HgGeBi2 (I-42d), +1.6% uniaxial strain along [110]
functional: LAK
density of electronic states g(E) within roughly 0.2 eV on either side of the Fermi level: 0.140 states/eV per atom

YGe (yttrium germanide) (P6₃/mmc), optimized from the NiAs prototype
functional: PET-OMAD-S (machine-learned potential)
ΔH_f: -0.58 eV per atom

In₃S₄ (indium sulfide) (Cmmm)
functional: DFT-PBEsol
volume per atom: 22.3 A^3/atom
experimental value: In3S4 (Fd-3m): volume 22.02 Å³/atom (diffraction)

HfNb₃Pt₄Si₄ (hafnium niobium platinum silicide) (Pm)
functional: PET-OMat-S (machine-learned potential)
ΔH_f: -0.89 eV per atom